First-principles data

crystal; symmetry; case; measured; theory; calculated minimum direct band gap [eV]
beta-CuCl; -; uniaxial strain ε = -1.6% along [1-100]; unstrained CuCl (zincblende, F-43m): band gap = 3.43 eV (4.2 K, direct); r2SCANh; 1.874
HfPtSi; #216; -; -; HSE06 hybrid DFT; 2.778
cubic AlLaO3; -; -; AlLaO3 (perovskite, R-3c): band gap = 5.6 eV; GW (G₀W₀@PBE); 4.955
rocksalt BN; -; -; BN (hexagonal (layered), P63/mmc): smallest direct gap = 6.42 eV (film, 300 K, photocurrent excitation spectroscopy); PBE0@PBE; 7.931
CuPt-ordered GaAlAs2; R3m; -2.25% uniaxial strain along [0001]; -; HSE03; 1.466
HfGeSi2O8; I-4m2; on the lattice of HfSnSi2O8; -; DFT (PBE); 0.842
rhombohedral KNbO3; R3m; +2% biaxial strain in the (0001) plane, other dimensions held; -; HSE06 hybrid DFT; 5.143
Mo4SSe7; #8; at 4 gigapascals; -; r2SCAN+rVV10; 1.296